{"compound": "Mo7ZrBa24O48", "space_group": "P1", "method": "DFT-r2SCAN", "K0 [GPa]": 90}
{"compound": "D019 GaFe3", "space_group": "P6_3/mmc", "method": "DFT-r2SCAN", "D_calc [g/cm3]": 8.11, "signed distance to the hull of all other phases (positive above) [meV per atom]": 39, "E_coh per atom [eV/atom]": 4.29, "DOS(EF) [per eV per atom]": 0.48}
{"compound": "KAg2SbS4", "space_group": "I-42m", "method": "DFT-HSE06", "computed energy gap [eV]": 1.41}
{"compound": "ordered Cd0.5Zn0.5S", "space_group": "P-4m2", "method": "DFT-HSE06", "computed energy gap [eV]": 2.52}
{"compound": "Al6Cu5", "space_group": "Immm", "system": "(100) surface plane", "method": "DFT-r2SCAN", "electron work function [eV]": 4.55}
{"compound": "Ni2ZnO4", "space_group": "I4_1/a", "method": "r2SCAN+U", "shear modulus [GPa]": 69, "elastic modulus (E) [GPa]": 185}
{"compound": "AgBaSF", "space_group": "P4/nmm", "method": "r2SCAN+rVV10", "net magnetization [Bohr magnetons per atom]": 0.00}
{"compound": "ordered Cd0.5Zn0.5Te", "space_group": "I-42d", "method": "NEVPT2", "Co²⁺ ⁴T_1(F) absorption band energy [eV]": 0.661, "d–d excitation energy to the ⁴T_1(P) state of Co(II) [eV]": 2.24}
{"compound": "Sn2LiAs3", "space_group": "Cc", "method": "r2SCAN+rVV10", "K0 [GPa]": 44}
{"compound": "Sc5Si4", "space_group": "Cmce", "method": "DFT-r2SCAN", "D_calc [g/cm3]": 3.22, "signed distance to the hull of all other phases (positive above) [meV per atom]": 45, "E_coh per atom [eV/atom]": 5.11, "DOS(EF) [per eV per atom]": 0.41}
{"compound": "MoMg3O6", "space_group": "R-3", "method": "DFT-HSE06", "computed minimum vertical gap between the valence and conduction bands [eV]": 3.94}
{"compound": "MgHo2Te4", "space_group": "Fd-3m", "method": "r2SCAN+rVV10", "shear modulus [GPa]": 15, "elastic modulus (E) [GPa]": 41}
{"compound": "GaSn2Bi", "space_group": "R3m", "system": "(01-12) surface, slab: large", "method": "DFT-r2SCAN", "ΔE_C* (r2SCAN) [eV]": 4.30}
{"compound": "SnZn4Cu7", "space_group": "P-1", "method": "DFT-r2SCAN", "D_calc [g/cm3]": 8.77, "signed distance to the hull of all other phases (positive above) [meV per atom]": 59, "E_coh per atom [eV/atom]": 3.06, "DOS(EF) [per eV per atom]": 0.23}
{"compound": "spinel MgY2Te4", "method": "DFT-r2SCAN", "formation energy per atom [eV/atom]": -1.51}
{"compound": "In2Sc2S", "space_group": "R-3m", "system": "(10-17) surface plane", "method": "DFT-r2SCAN", "E_surf [J/m²]": 0.77}
{"compound": "Sr-åkermanite (distrontium magnesium disilicate)", "space_group": "P-42_1m", "method": "r2SCAN+rVV10", "K0 [GPa]": 97, "measured": "bulk modulus = 107 GPa (high-pressure synchrotron X-ray diffraction)"}
{"compound": "Ca3Cu12NiSn16O48", "space_group": "Fmm2", "method": "DFT-HSE06", "formation energy per atom [eV/atom]": -1.46}
{"compound": "BaLi2S2", "space_group": "P-3m1", "method": "DFT-r2SCAN", "computed minimum vertical gap between the valence and conduction bands [eV]": 3.48}
{"compound": "Rh6BaB4", "space_group": "P6/mmm", "method": "DFT-r2SCAN", "shear modulus [GPa]": 90, "elastic modulus (E) [GPa]": 233}
{"compound": "ordered ZnSe0.8S0.2", "space_group": "I-4m2", "method": "evGW0 from r2SCAN", "lowest direct quasiparticle bandgap at the evGW₀ level [eV]": 3.01, "measured": "ZnSe0.8S0.2 (P63mc): band gap = 2.84 eV (nanostructure, UV-vis absorption edge)"}
{"compound": "CrMoO4", "space_group": "Cmmm", "method": "DFT-r2SCAN", "K0 [GPa]": 247}
{"compound": "YAgTe2", "space_group": "P-421m", "method": "r2SCAN+rVV10", "computed energy gap [eV]": 1.07}
{"compound": "Cd3Re(H2PO3)8·4H2O", "space_group": "P1", "method": "DFT-r2SCAN", "shear modulus [GPa]": 16, "elastic modulus (E) [GPa]": 42}